## rhombohedral BaBiO3 (space group R-3), +1.6% uniaxial strain along [0001]
optB88-vdW results
mean atomic volume: 17.5 A^3/atom
experiment: unstrained BaBiO3 (R-3): volume = 16.58 Å³/atom (diffraction)

## LiTaF6 (lithium hexafluorotantalate) (space group Fm-3m)
r²SCAN+SOC results
mean atomic volume: 15.0 A^3/atom